## MgS (P42/mnm)
PET-OMat-S (machine-learned potential) results
atomic volume: 24.1 A^3/atom
measured: MgS (Fm-3m): volume 17.61 Å³/atom (diffraction)

## As1 Ba2 P1 Pt4 (F222)
OFR2 results
atomic volume: 26.5 A^3/atom

## Co2 V2 Zn1 (P4/mbm)
PBEsol results
atomic volume: 12.0 A^3/atom

## Ga2 S3 Te2 (C2/m)
BEEF-vdW results
atomic volume: 29.1 A^3/atom

## Ni2 Pd2 Zn3 (R-3m)
r2SCAN results
atomic volume: 12.8 A^3/atom

## C4 Mo1 Ti2 Zr2 (Cm)
r2SCAN results
atomic volume: 12.6 A^3/atom

## trirutile WV<sub>2</sub>O<sub>6</sub>
PET-OMat-S (machine-learned potential) results
atomic volume: 11.2 A^3/atom
measured: volume 10.55 Å³/atom (diffraction)

## Au2 Cu2 In1 Sb1 (Imm2)
PBEsol results
atomic volume: 17.5 A^3/atom

## Au1 Ga3 Ge2 La3 (P-62m)
r2SCAN results
atomic volume: 23.3 A^3/atom

## Nb1 O4 Zr1 (C2/m)
r2SCAN results
atomic volume: 14.0 A^3/atom

## Ca3Au3PSb2 (P-62m)
PBEsol results
atomic volume: 22.0 A^3/atom

## Ti4CuTe8 (F-43m)
HSE06 results
atomic volume: 26.9 A^3/atom